| formula | symmetry | case | experiment | method | remark | volume [Å³/atom] |
|---|---|---|---|---|---|---|
| C16H12N8S2 | P-1 | - | volume = 10.72 Å³/atom (153 K, diffraction) | rVV10 | - | 10.2 |
| Pt2Al3 | P-3m1 | -2.4% uniaxial strain along [0001] | - | r2SCAN | - | 15.7 |
| SnBr3 | R-3 | - | - | PBEsol+D3 | - | 35.7 |
| Nb<sub>2</sub>VN<sub>3</sub> | R32, rhombohedral | - | - | PET-MAD-S 1.6 (machine-learned potential) | - | 10.2 |
| BaSr<sub>2</sub>S<sub>3</sub> | C2/m, monoclinic | - | - | rev-vdW-DF2 | - | 29.5 |
| CuP<sub>2</sub>MoSe<sub>6</sub> | C2, monoclinic | - | - | rev-vdW-DF2 | - | 22.6 |
| Cu<sub>5</sub>Co<sub>6</sub>Ga | Cmmm, orthorhombic | - | - | HSE06 | doubtful: it relaxed to a cell whose proportions differ from the given one's by over 8% | 12.2 |
| Ca2SnO4 | Pbam | +1.5% biaxial strain in the (001) plane | unstrained Ca2SnO4 (Pbam): volume = 13.02 Å³/atom (diffraction) | rigid-ion Morse (force field) | - | 13.4 |
| Mg2Cd3S3Te2 | R3m | - | - | LDA | - | 27.2 |
| LuNdO<sub>2</sub> | R-3m, rhombohedral | - | - | SevenNet-0 (machine-learned potential) | - | 14.5 |
| V<sub>2</sub>Mn<sub>3</sub>CoGa<sub>2</sub> | R3m, rhombohedral | - | - | r2SCAN | doubtful | 13.4 |
| indium(III) arsenide | P6<sub>3</sub>/mmc, hexagonal | - | InAs (F-43m): volume = 27.79 Å³/atom (diffraction) | SevenNet-l3i5 (machine-learned potential) | - | 24.3 |